PrNiGe2 (Cmcm): calculated and measured properties

### Net moment
| source | value | notes |
|---|---|---|
| optPBE-vdW | 0.538 μB/atom | calculated |
| DFT (r2SCAN) | 0.56 μB/atom | calculated |
| DFT (PBEsol) | 0.52 μB/atom | calculated |
| measured | 0.6375 μB | saturation moment per atom, along b, 5 K, SQUID magnetometry at 5 T along the easy b axis |